Simulation summary

Q: What does DD-RSH-CAM give for monoclinic AlTaO<sub>4</sub> (P2/c)?
A: The computed minimum vertical band gap is 6.805 eV.

Q: What does HSE06 give for 2H-MoTe2 (P63/mmc) (+0.75% uniaxial strain along [1-100])?
A: The computed minimum vertical band gap is 1.370 eV.
Experimentally, unstrained MoTe2 (P63/mmc) has a smallest direct gap of 1.03 eV (room-temperature photoluminescence).

Task: estimate the HSE06 result for HfO2 (P42/nmc) (+4.5% uniaxial strain along [001], other dimensions held).
Answer: computed minimum vertical band gap 6.497 eV, strain-induced change in total energy 17.93 meV/atom and applied uniaxial stress (σ > 0 for tension) 11.16 GPa
As measured, unstrained HfO2 (phase not stated) has a smallest direct gap of 5.9 eV.

Task: estimate the HISS+SOC result for monoclinic ordered BeSiP<sub>1.5</sub>Sb<sub>0.5</sub> (C2).
Answer: computed minimum vertical band gap 1.675 eV and hole effective mass (harmonic mean over directions) 0.276 m0

Q: What does WC give for Ca2Ga4SO7 (R3m)?
A: The computed minimum vertical band gap is 2.011 eV.

Task: estimate the HLE17 result for orthorhombic Ag<sub>2</sub>O<sub>3</sub> (Fdd2) (biaxial ε<sub>∥</sub> = -1%, (100) plane).
Answer: computed minimum vertical band gap 0.844 eV

Q: What does B3PW91 give for orthorhombic ordered AlP<sub>0.75</sub>Sb<sub>0.25</sub> (Amm2) (-3.6% uniaxial strain parallel to [100])?
A: The computed minimum vertical band gap is 1.194 eV.

Task: estimate the HSE03 result for Ba1 Cs2 O4 Pt1 (No. 119) (remark: doubtful).
Answer: computed minimum vertical band gap 0.445 eV

Q: What does HSE06 give for Sb2GaN2As (P3m1)?
A: The computed minimum vertical band gap is 1.132 eV, the Voigt–Reuss–Hill shear modulus is 23.65 GPa, the modulus of elasticity (Hill average) is 64.77 GPa, the single-crystal elastic constant C11 is 128.1 GPa, the single-crystal elastic constant C12 is 114.5 GPa and the single-crystal elastic constant C13 is 33.26 GPa.

Task: estimate the GW (G0W0@r²SCAN) result for rhombohedral CsPbBr<sub>3</sub> (R-3c) (+3% biaxial strain parallel to (0001), zero out-of-plane strain).
Answer: computed minimum vertical band gap 3.487 eV

Task: estimate the AM05 result for rhombohedral ordered CaSe<sub>0.5</sub>Te<sub>0.5</sub> (R-3m).
Answer: computed minimum vertical band gap 2.383 eV

Q: What does TASK give for tetragonal BeZnSe<sub>2</sub> (P-4m2)?
A: The computed minimum vertical band gap is 4.035 eV.